First-principles data

We ran r2SCAN+rVV10 on Sn3TeSe5 (space group P3m1) and found that its electronic density of states near the Fermi level (within about 0.2 eV) is 0.124 states/eV per atom.

When WVSi4 (space group P4/mmm) is calculated with PBEsol, the bulk resistivity × MFP, c direction is 31.57 10⁻¹⁶ Ω m².

We ran PBEsol on Ni3Pd (space group Fm-3m) (remark: doubtful: it includes the strain energy of another functional's geometry) and found that its E_form is 0.15 eV per atom.

We ran PBE on CoNi7Si4 (space group P-3m1) (5 GPa) and found that its electronic density of states near the Fermi level (within about 0.4 eV) is 0.560 states/eV per atom.

Experimentally, CO2 (alpha-CO2 (cubic), Pa-3) has a highest zone-centre phonon of 2344 cm⁻¹ (film, 65 K, infrared transmission spectroscopy). When CO2 (space group Fd-3m) is calculated with LDA (remark: without LO-TO splitting), the maximum zone-center phonon frequency (no LO-TO splitting) is 1405 cm-1.

When Y2ScAlO6 (space group P4/mmm) is calculated with r2SCAN, the conduction-band effective mass is 0.51 mₑ.

We ran revPBE on a two-dimensional structure of Mo3WS8 and found that its computed direct gap E_g,dir is 1.688 eV.

We ran PBE on SnGe3Se3Te (space group P4/mmm) (remark: doubtful: it includes the strain energy of another functional's geometry) and found that its E_form is -0.16 eV per atom.

We ran PBEsol on Pb2RuZrO6 (space group I4/m) and found that its total magnetic moment per atom is 0.20 μB per atom.

We ran PBEsol on GeBiGaSe4 (space group I-4m2) (on the lattice of GeBiSbSe4) (remark: doubtful) and found that its electronic density of states near the Fermi level (within about 0.2 eV) is 0.201 states/eV per atom.

Experimentally, Mg2SiO4 (Pnma) has a volume of 10.37 Å³/atom (diffraction). We ran rigid-ion Morse (force field) on Mg2SiO4 (space group P-3m1) and found that its volume per atom is 10.8 Å³/atom.

We ran PBE on GeSi5C2 (space group Pmm2) ((001) in-plane biaxial strain of +1%) and found that its a is 3.523 Å, its length of lattice vector b is 3.526 Å, its unit cell dimension c is 9.896 Å, its density ρ is 3.202 g/cc, its ⟨d_NN⟩ is 2.119 Å and its minimum distance from Si to its nearest neighbors is 2.001 Å.

In the lab, unstrained Fe2S3O12 (monoclinic, P21/c) shows an ordered moment of 4.52 μB (for Fe, neutron diffraction). We ran PBEsol on rhombohedral Fe2S3O12 ((0001) in-plane biaxial strain of +2%) and found that its largest atomic spin magnetic moment is 4.048 μ_B, its elastic strain energy is 1.552 meV/atom and its half-trace of the in-plane stress tensor (compression negative) is 1.202 GPa.

When K2AgLuCl6 (space group Fm-3m) is calculated with PBE, the volume per atom is 29.9 Å³/atom.

When HfMoSi (space group Pnma) is calculated with PBEsol, the electronic density of states near the Fermi level (within about 0.4 eV) is 0.444 states/eV per atom.

When Ga2AlSbAs2 (space group P3m1) is calculated with MACE-MPA-0 (machine-learned potential), the volume per atom is 25.8 Å³/atom.